Simulation summary

| Crystal | Space group | System | Method | Remark | Result | expt. |
|---|---|---|---|---|---|---|
| MoTa11 | Cmmm, No. 65 | - | r²SCAN | - | near-Fermi-level density of states (DOS, window half-width ≈ 0.4 eV) 1.165 states/eV per atom | - |
| Fe4GaIn3Ir8 | Pm-3m, No. 221 | lattice fixed to that of Fe4Co8In3Ga | GGA-PBEsol | - | calculated energy band gap 0.00 eV | - |
| F6MoPb | P312, No. 149 | -3% axial strain in the [0001] direction | GGA-PBEsol | - | total magnetic moment per atom 0.25 μB/atom | - |
| AuLaO2 | Pnnm, No. 58 | - | r²SCAN | - | average volume per atom 17.0 Å³ per atom | - |
| Ru | Fm-3m, No. 225 | - | r²SCAN | - | cell length a 3.790 Å; density ρ 12.34 g cm⁻³; average nearest-neighbor distance 2.680 Å; minimum nearest-neighbour distance for Ru 2.680 Å | Ru (cph, P63/mmc): density = 12.45 g/cm³ (293 K) |
| LaNiO3 | Pm-3m, No. 221 | - | r²SCAN | - | average volume per atom 11.0 Å³ per atom | LaNiO3 (R-3c): volume = 11.30 Å³/atom (diffraction) |
| S5Sn4Te3 | P3m1, No. 156 | - | r²SCAN+rVV10 | doubtful: it includes the strain energy of another functional's geometry | heat of formation -0.36 eV/atom | - |
| Sc8TiP6 | R-3 | at 1.5 GPa | PET-OMAD-S (machine-learned potential) | - | Voigt–Reuss–Hill shear modulus 42.76 GPa; E_Hill 108.3 GPa; second-order elastic constant C11 136.3 GPa; second-order elastic constant C12 58.65 GPa; second-order elastic constant C13 54.80 GPa; second-order elastic constant C33 97.82 GPa | - |
| BiCd2GaO6 | R3, No. 146 | lattice fixed to that of Mg2GaBiO6 | GGA-PBEsol | - | Voigt–Reuss–Hill shear modulus 67.74 GPa; E_Hill 186.2 GPa; second-order elastic constant C11 393.3 GPa; second-order elastic constant C12 262.2 GPa; second-order elastic constant C13 188.0 GPa | - |
| 3R-AlCuO2 | - | +2% axial strain in the [0001] direction | mTASK | - | conduction-band effective mass 0.70 m0 | - |
| GeSiSn | P-3m1, No. 164 | - | r²SCAN | - | average volume per atom 25.6 Å³ per atom | - |
| TaNb6 | I4/mmm | +0.8% biaxial strain in the (001) plane | r²SCAN | - | average volume per atom 18.1 Å³ per atom | - |